Computed values

LaRuAsO in P4/nmm
functional: r2SCAN-L
average DOS within approximately ±0.2 eV of the Fermi level: 0.273 states/eV per atom

RhCu in I41/amd, (110) surface, 11.7 Å film
functional: DFT-PBEsol
average DOS within approximately ±0.2 eV of the Fermi level: 1.337 states/eV per atom

rhombohedral ordered ScTe0.5Se0.5 in R3m, No. 160, I atom occupying a Te lattice site (I(Te)), sublattice concentration 1/7
functional: r2SCAN+SOC
remark: doubtful: it includes the strain energy of another functional's geometry
substitution energy E_sub: 1.12 eV

TaIrNiZn in I-4m2, (100) surface, 7.8 Å film
functional: DFT-r2SCAN
E_vac − EF: 4.76 eV

trigonal Cs3H2F in P-3m1, No. 164, neutral vacant F site (Va(F)), supercell size: 24 atoms, reference: pure elements
functional: SevenNet-l3i5 (machine-learned potential)
formation enthalpy: 5.04 eV

(010) monoclinic Li3SbNi2O6 surface in C2/m, No. 12, slab thickness = 8.9 Å
functional: mTASK
total magnetic moment per atom: 0.33 μB per atom

Ti2AlC MAX phase in P6_3/mmc, No. 194, Sc atom occupying a Ti lattice site (Sc(Ti)), sublattice concentration 1/16
functional: revTPSS
average DOS within approximately ±0.4 eV of the Fermi level: 0.417 states/eV per atom

(110) cubic Cs2TlMnCl6 surface in Fm-3m, No. 225, slab thickness = 14.9 Å
functional: DFT-HSE06
remark: doubtful: it includes the strain energy of another functional's geometry
γ_surf: 0.13 J m-2

(100) tetragonal Mo2RuNi surface in I4/mmm, No. 139, slab thickness = 7.6 Å
functional: PET-OMat-S (machine-learned potential)
γ_surf: 2.80 J m-2

CdZnS2 in Cm, Bi substituting for Cd (site 1 of 2), 1 in 8
functional: MACE-MPA-0 (machine-learned potential)
substitution energy E_sub: 1.78 eV

calcium magnesium dioxide (CaMgO2), slab cut parallel to the (010) plane, thickness of about 9 Å, with substitution of the outermost Mg by Cu
functional: DFT-HSE06
total magnetic moment per atom: 0.12 μB per atom

cubic RuFeCoGa in F-43m, No. 216
functional: WC
average DOS within approximately ±0.4 eV of the Fermi level: 0.806 states/eV per atom
DOS spin polarization near EF: 23.92 %
largest on-site spin moment: 2.789 μ_B

(110) tetragonal Al2GeSe surface in I-42d, No. 122, slab thickness = 8.1 Å
functional: DFT-r2SCAN
EA: 4.13 eV

NbPdGe in Pnma
functional: MS1
remark: doubtful: it includes the strain energy of another functional's geometry
formation enthalpy: -0.62 eV/atom

(10-10) hexagonal Sr6RhGa2 surface in P-62m, No. 189, slab thickness = 15.3 Å
functional: DFT-PBEsol
average DOS within approximately ±0.2 eV of the Fermi level: 0.864 states/eV per atom

orthorhombic BaZn2Al5 in Immm, No. 71
functional: DFT-HSE06
remark: doubtful: it includes the strain energy of another functional's geometry
formation enthalpy: -0.16 eV/atom

(101) tetragonal Zr5Ag surface in P4/mmm, No. 123, slab thickness = 9.2 Å
functional: DFT-r2SCAN
γ_surf: 1.78 J m-2

monoclinic V4CoRh5Pt2 in C2/m, No. 12
functional: DFT-r2SCAN
mean Rh–neighbor distance (12 nearest neighbors): 2.674 angstrom
mean Co–neighbor distance (12 nearest neighbors): 2.647 angstrom

Ba3PbV2O8 in Amm2
functional: MACE-MPA-0 (machine-learned potential)
cell volume per atom: 15.6 Å³ per atom

Ca2Ag in I4/mmm, (100) surface, 7.3 Å film
functional: DFT-PBEsol
remark: doubtful
average DOS within approximately ±0.2 eV of the Fermi level: 0.912 states/eV per atom

Sc5Ga2N7 in C2/m
functional: DFT (LDA)
electron effective mass: 0.39 m_e

tetragonal K2TiFeO6 in P4mm, No. 99, neutral vacant O site (Va(O)) (next to 1 Ti), supercell size: 40 atoms, reference: pure elements
functional: DFT-PBEsol
formation enthalpy: 1.01 eV

Na7LiO8 in C2/m
functional: DFT-PBEsol
remark: doubtful: the cell and its end members may not have kept one structure
formation energy referenced to the P63/mmc phases of LiO and NaO: 43.42 meV/atom

(010) orthorhombic Au2ZnAl2 surface in Pmmn, No. 59, slab thickness = 10.8 Å
functional: DFT-PBEsol
remark: doubtful
average DOS within approximately ±0.2 eV of the Fermi level: 0.285 states/eV per atom

rhombohedral ThCdNAs in R-3m, No. 166, neutral vacant Cd site (Va(Cd)), supercell size: 32 atoms, reference: pure elements
functional: DFT-r2SCAN
formation enthalpy: 1.57 eV

monoclinic Y3ScAl4O12 in Pm, No. 6
functional: DFT-HSE06
elastic Debye temperature θD: 760.1 K

(100) tetragonal YRh2Zn4 surface in P4_2/mnm, No. 136, slab thickness = 14.7 Å
functional: SOGGA
average DOS within approximately ±0.2 eV of the Fermi level: 0.384 states/eV per atom

trigonal manganese(II) antimonate (MnSb2O6) in P-31m, No. 162, (11-20) slab, slab thickness = 5.2 Å
functional: HSE12s
remark: doubtful: the cell's symmetry or starting geometry may have kept it from a lower structure
theoretical electronic band gap: 1.11 eV
experiment: MnSb2O6 (P321): band gap 1.78 eV (nanostructure, photoacoustic spectroscopy)

monoclinic CsKNa10As4 in C2/m, No. 12
functional: r2SCAN0
remark: doubtful: it includes the strain energy of another functional's geometry
formation energy referenced to the Immm phases of CsNa5As2 and KNa5As2: 2.863 meV/atom

(001) cubic AuBiTe surface in P2_13, No. 198, slab thickness = 3.4 Å
functional: DFT-PBEsol
EA: 4.30 eV

BaIrNiZn in R3m
functional: MACE-MPA-0 (machine-learned potential)
lowest optical phonon frequency at Γ (imaginary shown as negative): 45.58 1/cm

Rb2PdO2 in Cmc21, (010) surface, 11.2 Å film
functional: WC
remark: doubtful: it includes the strain energy of another functional's geometry
γ_surf: 0.65 J m-2